Computed values

Calculations on AlGeSi3Te (R-3m) with r²SCAN+rVV10 yield a volume of 24 Å³/atom. With r²SCANh, we obtain for ZnGeAsP (Cc, No. 9) a volume of 21 Å³/atom. Experiment gives Rb2NaBiF6 (Fm-3m) a volume of 18.24 Å³/atom (diffraction). With DFT (r2SCAN), we obtain for Rb2NaBiF6 (P2_1/c, No. 14) a volume of 18 Å³/atom. With DFT (r2SCAN), we obtain for Mn2CoNi4Cu (I4/mmm, No. 139) a volume of 11 Å³/atom. Calculations on Mn4BeB3 (Imm2, No. 44) with DFT (r2SCAN) yield a volume of 9 Å³/atom. Calculations on GaSi4As (P6_3mc, No. 186) with r²SCAN+rVV10 yield a volume of 21 Å³/atom. Calculations on WAs2Te2 (R3m, No. 160) with r²SCAN+rVV10 yield a volume of 26 Å³/atom. Calculations on CdTi2O5 (Cmcm, No. 63) with DFT (r2SCAN) yield a volume of 12 Å³/atom. Calculations on Sr4Ta2O9 (P-3c1, No. 165) with hybrid DFT (HSE06) yield a volume of 15 Å³/atom. Calculations on Gd2Y2HO4TeF (I-4m2, No. 119) with hybrid DFT (HSE06) yield a volume of 16 Å³/atom. With rev-vdW-DF2, we obtain for K4Sr3Bi(CO3)4SF3 (Pmm2, No. 25) a volume of 17 Å³/atom. With DFT (r2SCAN), we obtain for Na3Sm5Rh5Ta3O24 (P2_1/m, No. 11) a volume of 12 Å³/atom. Experiment gives BaYMn2O5 (P4/nmm) a volume of 13.08 Å³/atom (diffraction). Calculations on BaYMn2O5 (P4/nmm, No. 129) with r²SCAN+U yield a volume of 13 Å³/atom. Calculations on MgZnTe2 (P3m1, No. 156) with r²SCAN+rVV10 yield a volume of 28 Å³/atom. Calculations on Ta3As2 (I4/mmm) with r²SCAN+rVV10 yield a volume of 18 Å³/atom. Calculations on Li2Cu5Be6 (R-3m, No. 166) with DFT (r2SCAN) yield a volume of 10 Å³/atom. Calculations on SiSeS (Pmmn, No. 59) with r²SCAN+rVV10 yield a volume of 23 Å³/atom. With hybrid DFT (HSE06), we obtain for InAlAs2 (R3m) a volume of 26 Å³/atom. Calculations on marcasite-type FeP2 (Pnnm) with DFT (r2SCAN) yield a volume of 13 Å³/atom. With r²SCAN+rVV10, we obtain for SrPtSb (P-6m2, No. 187) a volume of 27 Å³/atom. Calculations on K2PrSbS4 (P2_1, No. 4) with r²SCAN+rVV10 yield a volume of 27 Å³/atom. With DFT (r2SCAN), we obtain for SrMgZnN2 (P3, No. 143) a volume of 14 Å³/atom. Calculations on LiBeAl3(NO2)F13 (R3m, No. 160) with r²SCAN+rVV10 yield a volume of 16 Å³/atom. With r²SCAN0, we obtain for Cs2Hf3O6(O2) (P2_1/m, No. 11) a volume of 18 Å³/atom.